Calculated properties

Calculations on N at the O position (site 3 of 4) in copper gallium tungsten oxide (CuGaW2O8) (P2, No. 3) (12.5% N-doped) with PBEsol (remark: doubtful) yield a theoretical largest eigenvalue gap in the neighborhood of the Fermi level of 1.002 eV.
With HSE03, we obtain for SnGe2Si3N8 (Pm) a theoretical largest eigenvalue gap in the neighborhood of the Fermi level of 3.533 eV and a theoretical gap between the highest occupied and lowest unoccupied levels of 3.533 eV.
As measured, undoped Zr0.5Ti0.5O2 (alloy, Pbcn) has a band gap of 3.65 eV (diffuse reflectance at room temperature). Calculations on a neutral O-site vacancy (site 1 of 4) in ordered Zr0.5Ti0.5O2 (P21/m, No. 11) (calculated in a cell of 24 atoms) with PBE yield a theoretical largest eigenvalue gap in the neighborhood of the Fermi level of 2.727 eV and a theoretical gap between the highest occupied and lowest unoccupied levels of 0.560 eV.
Calculations on a neutral Ge vacancy in Mg2SnGeO6 (R3) (40-atom cell) with r²SCAN yield a theoretical largest eigenvalue gap in the neighborhood of the Fermi level of 2.438 eV and a theoretical gap between the highest occupied and lowest unoccupied levels of 0.000 eV.
With HSE06, we obtain for Rb4HCl3 (P4/mmm, No. 123) a theoretical largest eigenvalue gap in the neighborhood of the Fermi level of 4.300 eV and a theoretical gap between the highest occupied and lowest unoccupied levels of 4.300 eV.
When Si0.5Ge0.5 (alloy, amorphous) is measured, the optical gap is 1.45 eV (film, hydrogenated a-Si,Ge:H, about 50 at.% Ge, glow discharge, Tauc plot). With PBE, we obtain for wurtzite Si0.5Ge0.5 (P63mc, No. 186) a theoretical largest eigenvalue gap in the neighborhood of the Fermi level of 0.370 eV and a theoretical gap between the highest occupied and lowest unoccupied levels of 0.370 eV.
Calculations on a neutral Sb antisite on the Bi site (site 3 of 3) in a sheet of Bi3SbTe6 (calculated in a cell of 20 atoms) with HSE06@PBE (remark: doubtful) yield a theoretical largest eigenvalue gap in the neighborhood of the Fermi level of 1.154 eV.
Experiment gives undoped AlP (F-43m) a band gap of 2.45 eV (300 K, indirect). With PBE0, we obtain for a neutral P-on-Al antisite in zinc-blende AlP (F-43m) (54-atom cell) a theoretical largest eigenvalue gap in the neighborhood of the Fermi level of 1.241 eV and a theoretical gap between the highest occupied and lowest unoccupied levels of 1.056 eV.
Calculations on In at the Sn position in SnF4 (tin(IV) fluoride) (I4/mmm, No. 139) (substituted fraction x = 1/5) with PBE+D3(BJ) yield a theoretical largest eigenvalue gap in the neighborhood of the Fermi level of 3.313 eV and a theoretical gap between the highest occupied and lowest unoccupied levels of 0.000 eV.
With HSE06, we obtain for In at the Mg position (next to 1 S and 3 Se) in Mg3SSe2 (Imm2, No. 44) (substituted fraction x = 1/15) a theoretical largest eigenvalue gap in the neighborhood of the Fermi level of 2.506 eV, a theoretical gap between the highest occupied and lowest unoccupied levels of 0.160 eV and a maximum spin magnetic moment on a single atom of 0.212 μB.
Calculations on a neutral Se-on-Hg antisite in CdHgSSe (Pmm2) (32-atom cell) with PBE (remark: doubtful) yield a theoretical largest eigenvalue gap in the neighborhood of the Fermi level of 0.306 eV.
Calculations on a neutral native Cd interstitial in ordered CdI1.5Cl0.5 (R-3m, No. 166) (calculated in a cell of 24 atoms) with LDA yield a theoretical largest eigenvalue gap in the neighborhood of the Fermi level of 0.697 eV and a theoretical gap between the highest occupied and lowest unoccupied levels of 0.000 eV.